Calculated properties

Crystal; Space group; Case; Functional; Remark; Result; experimental value
Fe2RuNi2 intermetallic; R-3m; -; PBEsol; -; "DOS near EF (about ±0.2 eV) 1.150 states/eV per atom; spin polarisation in the vicinity of the Fermi level -23.30 %; highest spin moment of any atom 2.132 μB"; -
platinum germanide Pt2Ge; P63/mmc; P = 1.5 GPa; optB86b-vdW; -; DOS near EF (about ±0.2 eV) 0.543 states/eV per atom; -
Zn3P2; Pn-3m; -; PBE+D3; doubtful; DOS near EF (about ±0.2 eV) 0.124 states/eV per atom; -
vanadium tungsten nitride VWN2; Pmm2; P = 10 GPa; PBEsol; -; "DOS near EF (about ±0.2 eV) 0.454 states/eV per atom; ⟨vF⟩ 4.171 10⁵ m/s"; -
IrCo2Ga3 intermetallic; P4/mmm; P = 9 GPa; r2SCAN; -; "DOS near EF (about ±0.2 eV) 0.349 states/eV per atom; spin polarisation in the vicinity of the Fermi level 33.87 %; highest spin moment of any atom 0.689 μB"; -
monostrontium ruthenate; I4/mcm; uniaxially strained by +3% along [110], zero transverse strain; PBE; -; "DOS near EF (about ±0.2 eV) 0.459 states/eV per atom; spin polarisation in the vicinity of the Fermi level -36.87 %; highest spin moment of any atom 1.338 μB; applied uniaxial stress (σ > 0 for tension) 7.457 GPa"; unstrained SrRuO3 (perovskite, Pnma): ordered moment 1.4 μB (for Ru, neutron diffraction)
manganese silicide; F-43m; -; LDA; -; "DOS near EF (about ±0.2 eV) 0.750 states/eV per atom; ⟨vF⟩ 3.789 10⁵ m/s; spin polarisation in the vicinity of the Fermi level -33.88 %; highest spin moment of any atom 2.294 μB"; MnSi (B20, P213): ordered moment 0.4 μB (for Mn, approximate, helical ordered state)
Hg2AsF; P-6m2; +0.75% isotropic strain within the (0001) plane; LAK; -; "DOS near EF (about ±0.2 eV) 0.263 states/eV per atom; ⟨vF⟩ 6.214 10⁵ m/s"; -
Pt2InSb; P21/m; -; PBE; -; DOS near EF (about ±0.2 eV) 0.458 states/eV per atom; -
W3Nb4 intermetallic; R-3m; at the lattice parameters of W3Mo4; r2SCAN; -; DOS near EF (about ±0.2 eV) 0.863 states/eV per atom; -
TiRh intermetallic; P4/mmm; +3.6% isotropic strain within the (001) plane; PW91; -; "DOS near EF (about ±0.2 eV) 1.390 states/eV per atom; ⟨vF⟩ 3.354 10⁵ m/s; energy difference ΔE with respect to the unstrained lattice 10.91 meV/atom; half-trace of the in-plane stress tensor (compression negative) 2.372 GPa"; -
Re2CuGa intermetallic; P4/mmm; at the lattice parameters of Re2AgGa; PBE; -; "DOS near EF (about ±0.2 eV) 0.677 states/eV per atom; ⟨vF⟩ 3.867 10⁵ m/s"; -
PdAl4 intermetallic; Ccce; -; LDA; doubtful; DOS near EF (about ±0.2 eV) 0.369 states/eV per atom; -
lead silicide PbSi3; P3m1; -; r2SCAN; -; DOS near EF (about ±0.2 eV) 0.129 states/eV per atom; -
TiTa; R-3m; -; LDA; -; "DOS near EF (about ±0.2 eV) 1.531 states/eV per atom; ⟨vF⟩ 4.178 10⁵ m/s"; -
cubic antiperovskite MgCNi3; -; -; PBEsol; -; "DOS near EF (about ±0.2 eV) 0.865 states/eV per atom; directionally averaged bare plasma frequency 3.373 eV; orientation-averaged ρλ product 11.17 10⁻¹⁶ Ω m²"; plasma energy 2.11 eV (polycrystal, 300 K, Drude-Lorentz fit to infrared conductivity)
ZrN; P63/mmc; -3% uniaxial strain along [1-100], other dimensions held; r2SCAN; -; "DOS near EF (about ±0.2 eV) 0.266 states/eV per atom; energy difference ΔE with respect to the unstrained lattice 18.33 meV/atom; applied uniaxial stress (σ > 0 for tension) -16.25 GPa"; -
westerveldite (iron monoarsenide); -; -; revPBE; doubtful; DOS near EF (about ±0.2 eV) 0.263 states/eV per atom; -
gold tin antimonide AuSn2Sb2; C222; -2.25% strain applied along the [100] axis; r2SCAN; -; DOS near EF (about ±0.2 eV) 0.436 states/eV per atom; -
Sc2CuS3Se; P-6m2; uniaxially strained by +1.5% along [11-20], zero transverse strain; LDA; -; "DOS near EF (about ±0.2 eV) 0.437 states/eV per atom; highest spin moment of any atom 0.000 μB; energy difference ΔE with respect to the unstrained lattice 1.930 meV/atom; applied uniaxial stress (σ > 0 for tension) 1.971 GPa"; -
Sc2ZrAs2Se2; Pmmm; +2% isotropic strain within the (001) plane; PBE; -; DOS near EF (about ±0.2 eV) 0.384 states/eV per atom; -
CaBi2Pb; P4/mmm; -0.5% uniaxial strain along [100]; WC; -; "DOS near EF (about ±0.2 eV) 0.585 states/eV per atom; ⟨vF⟩ 6.810 10⁵ m/s"; -
AgCuSe; P4/nmm; +1% uniaxial strain along [110]; vdW-DF-C09; doubtful; DOS near EF (about ±0.2 eV) 0.083 states/eV per atom; -
barium lead oxide Ba3PbO; Pm-3m; at the lattice parameters of Sr3PbO; LDA; -; "DOS near EF (about ±0.2 eV) 0.282 states/eV per atom; shear modulus (VRH average) 38.62 GPa; VRH Young's modulus 100.5 GPa; C11 152.9 GPa; C12 50.41 GPa; C44 31.91 GPa"; -